Q: What does r2SCAN meta-GGA give for SrCaRu$_{2}$O$_{6}$ (I-42m, No. 121)?
A: The N(E) within ~0.2 eV of E$_{F}$ is 0.287 states/eV per atom, the degree of spin polarisation around E$_{F}$ is -94.72 % and the maximum site-projected spin moment is 1.434 μ_B.

Task: estimate the revTPSS result for La$_{3}$GeN$_{3}$O$_{2}$ (Fmm2, No. 42).
Answer: harmonic average of the effective mass of holes over crystal directions 1.078 m0

Task: estimate the HSE06 hybrid DFT result for LaAs (P6$_{3}$/mmc, No. 194) (starting prototype: wurtzite) (remark: doubtful: the step to a band edge, which was taken from another method's bands, may not hold here).
Answer: calculated minimum direct band gap 0.795 eV

Task: estimate the DFT (PBEsol) result for a 2D slab of AgC$_{12}$.
Answer: work function Φ 4.26 eV

Task: estimate the DFT (PBE) result for GaInO3 (R-3c).
Answer: E$_{form}$ -1.56 eV per atom

Task: estimate the PET-OMat-S (machine-learned potential) result for Ti4NbN5 (I4/m).
Answer: cell volume per atom 9.9 A^3/atom

Task: estimate the AM05 result for Hg$_{4}$TeO$_{7}$ (F-43m, No. 216).
Answer: N(E) within ~0.4 eV of E$_{F}$ 0.294 states/eV per atom

Task: estimate the DFT (PBE) result for Ga$_{2}$Al$_{2}$Sb$_{3}$As (Cm, No. 8).
Answer: average nearest-neighbor distance at the 4-coordinate Sb site 2.674 angstrom

Task: estimate the PBE+D3(BJ) result for Mo$_{4}$S$_{3}$Se$_{3}$Te$_{2}$ (P3m1, No. 156) ((0001)-plane biaxial strain: +0.8%).
Answer: ε$_{zz}$ (z normal to the (0001) plane) -0.293 %

Task: estimate the DFT (PBE) result for Al (Fm-3m, No. 225).
Answer: cell volume per atom 16.5 A^3/atom
Experimentally, it has a volume of 16.41 Å³/atom (diffraction).

Q: What does RPBE+D3 give for In2SeS (P-3m1) (remark: without LO-TO splitting)?
A: The highest Γ-point phonon frequency is 267 1/cm.

Q: What does DFT (PBEsol) give for a 2D slab of Sn$_{3}$S$_{2}$Se$_{4}$ (remark: doubtful)?
A: The CBM depth below vacuum is 5.42 eV.

Q: What does DFT (PBEsol) give for IrCu (P-6m2, No. 187) ((0001)-plane biaxial strain: +1.5%)?
A: The unit-cell edge length a is 2.694 angstrom, the unit-cell parameter c is 4.225 angstrom, the mass per unit volume is 16.00 g cm⁻³, the average nearest-neighbor distance is 2.623 angstrom, the shortest Cu–X distance (X in the first shell) is 2.623 angstrom and the longest Cu bond length in the first coordination shell is 2.694 angstrom.

Q: What does PET-OMat-S (machine-learned potential) give for NaBiSe2 (Fd-3m)?
A: The E$_{form}$ is -0.73 eV per atom.

Q: What does r2SCAN meta-GGA give for NaFeMo$_{2}$O$_{8}$ (C2/c, No. 15)?
A: The calculated k-mesh bandgap (can be wider than the actual bandgap, values under 0.1 eV given as 0) is 1.77 eV.

Task: estimate the GW (G₀W₀@LDA) result for wurtzite InP (P6$_{3}$mc, No. 186).
Answer: calculated E$_{g}$ 1.04 eV
In the lab, InP (P63mc) shows a band gap of 1.42 eV (nanostructure, 300 K, photoluminescence).